At the r2SCAN level, orthorhombic calcium fluoride shows a lattice constant a of 5.927 Å, a lattice constant b of 3.563 Å and a lattice constant c of 6.972 Å. Experimentally, it has a = 6.018, b = 3.614, c = 7.023 Å (single crystal, single-crystal X-ray diffraction, on the paper's own axes). At the r2SCAN level, tetragonal SnCd2GeAs4 in I-4 shows a lattice constant a of 6.059 Å, a lattice constant c of 11.68 Å, a density of 5.546 g/cm³, a mean distance to the nearest neighbour of 2.521 Å and a shortest distance between two atoms of 2.447 Å. According to r2SCAN, copper replacing zinc in rhombohedral InZnIrBa in R3m (1 of 8 replaced) has a lattice constant a of 4.444 Å, a lattice constant c of 18.27 Å, a mean distance from the doped site to its 6 nearest neighbours of 2.665 Å and a change in volume per atom of -0.459 %. At the PBEsol level, triclinic SnGe5SeTe5 in P1 shows a lattice constant a of 4.169 Å, a lattice constant b of 7.237 Å and a lattice constant c of 11.30 Å. At the r2SCAN level, bromine replacing tellurium (site 1 of 2) in monoclinic SnSc4SbTe2 in P2/m (Br doping level: 12.5%) shows a lattice constant a of 7.202 Å, a lattice constant b of 4.157 Å, a lattice constant c of 7.244 Å, a mean distance from the doped site to its 6 nearest neighbours of 3.062 Å and a change in volume per atom of -0.231 %. According to HSE06, CaSn2S4 in Ama2 has a lattice constant a of 9.649 Å, a lattice constant b of 10.16 Å and a lattice constant c of 7.352 Å. At the PBEsol level, NbCo3 in P3m1 (remark: not the ground state) shows a lattice constant a of 4.638 Å and a lattice constant c of 7.590 Å. According to r2SCAN, chlorine replacing nitrogen (site 8 of 8) in triclinic MoW5Ta2N8 in P1 (1 of 16 replaced) has a lattice constant a of 2.919 Å, a lattice constant b of 6.546 Å, a lattice constant c of 9.778 Å, a mean distance from the doped site to its 6 nearest neighbours of 2.432 Å and a change in volume per atom of 4.848 %.